Calculated properties

## ordered AlP0.75As0.25 (Cm), biaxially strained by +3.6% in the (001) plane, cell otherwise fixed
PBE0@PBE results
computed E_g (direct): 3.046 eV

## TaO2F (P4/mmm), -0.75% uniaxial strain along [110]
HSE06@PBE results
computed E_g (direct): 4.339 eV
expt.: unstrained TaO2F (perovskite-type with empty A site, Pm-3m): band gap 4.1 eV (powder, diffuse reflectance)

## MgInAlO4 (R3m), at 3 GPa
GGA-PBE results
computed E_g (direct): 2.799 eV

## HfSnO4 (Cmmm), shear strain of +3% between the [010] and [001] directions
HSE06@PBE results
computed E_g (direct): 4.174 eV

## AsSbSeTe2, isolated sheet, ε_biax = +6% in plane
GLLB-SC results
computed E_g (direct): 0.997 eV

## aluminum nitride (P63/mmc)
rev-vdW-DF2 results
computed E_g (direct): 2.569 eV
expt.: AlN (F-43m): smallest direct gap 5.93 eV (film, spectroscopic ellipsometry)

## TlNaBa2I6 (P4/mmm), same cell size and shape as TlNaPb2I6
GGA-PBEsol results
remark: doubtful
computed E_g (direct): 1.436 eV

## Ag2H2PCl (Pm)
PBEsol+D3(BJ) results
computed E_g (direct): 0.955 eV

## orthorhombic zinc silicon nitride (Pna21), (001) biaxial strain, ε = +0.5%
PBE0@PBE results
computed E_g (direct): 5.868 eV

## ordered In0.5Al0.5P0.5Sb0.5 (R3m), pressure: 3 GPa
r2SCAN meta-GGA results
computed E_g (direct): 0.689 eV

## GaAl2As3 (I-4m2), -1% axial strain in the [001] direction
HSE06@PBE results
computed E_g (direct): 1.955 eV

## ordered Mo0.5W0.5SeTe (P3m1)
rev-vdW-DF2 results
computed E_g (direct): 1.122 eV

## Pb2TiZrO6 (I4mm)
HSE06 hybrid DFT results
computed E_g (direct): 3.810 eV

## Al2Te3 (P61), at 2 GPa
GGA-PBEsol results
computed E_g (direct): 1.352 eV
expt.: Al2Te3 (hexagonal, P63mc) at ambient pressure: band gap 2.2 eV

## β-potassium carbonate
PBEsol+D3(BJ) results
computed E_g (direct): 4.288 eV

## GaAl2BN4 (P-6m2), pressure: 1 GPa
HSE06+D3(BJ) results
computed E_g (direct): 3.074 eV

## ordered In0.5Ga0.25Al0.25Sb0.25As0.75 (Cm), -4.5% [100] uniaxial strain, lateral dimensions fixed
GGA-PBE results
remark: doubtful: the gap is so narrow that the bands may be crossed or inverted
computed E_g (direct): 0.144 eV

## magnesium phosphide (P-3m1)
HSE06 hybrid DFT results
computed E_g (direct): 2.649 eV
expt.: Mg3P2 (Ia-3): band gap 1.6 eV (approximate value)

## NaCu7O4 (C2/m), +3% shear strain between [010] and [001]
PBE+U results
computed E_g (direct): 0.952 eV

## MgCdZnO3 (P21)
HSE06@PBE results
computed E_g (direct): 2.432 eV

## BeCd2S2Se (P3m1)
HSE06 hybrid DFT results
computed E_g (direct): 2.522 eV

## ordered Cd0.5Zn0.5O (P3m1)
r2SCAN+rVV10 results
computed E_g (direct): 0.352 eV

## NaZnHBr2 (Pmmm), pressure: 5 GPa
HSE06@PBE results
computed E_g (direct): 3.504 eV

## MgCu2O4 (I41/a), pressure: 6 GPa
revPBE+D3(BJ) results
computed E_g (direct): 0.719 eV

## ordered Sc0.25In0.75N (Pm-3m)
SCAN results
computed E_g (direct): 0.838 eV

## Hf2TiS3Se3 (P3m1)
PBE0 results
computed E_g (direct): 1.668 eV

## ordered Ge0.75Si0.25 (P3m1)
PBE0 results
computed E_g (direct): 1.577 eV

## α-tungsten trioxide (P4/ncc)
HSE06@PBE results
computed E_g (direct): 2.637 eV
expt.: WO3 (P21/c): smallest direct gap 3.5 eV (direct optical gap, photoelectrochemical)

## hexagonal lanthanum oxide, biaxially strained by +3% in the (0001) plane, cell otherwise fixed
GW (G₀W₀@PBE) results
computed E_g (direct): 5.305 eV
expt.: La2O3 (C-form, Ia-3): optical gap 5.6 eV (film, onset of strong absorption, UV absorption edge)

## trigonal Te (P3121)
GGA-PBE results
computed E_g (direct): 0.417 eV
expt.: band gap 0.33 eV

## Cs6ZnSnSe6 (Cm), same cell size and shape as Cs6ZnSnS6
PBE0@PBE results
computed E_g (direct): 3.390 eV

## Li3As (P63/mmc)
WC results
computed E_g (direct): 1.698 eV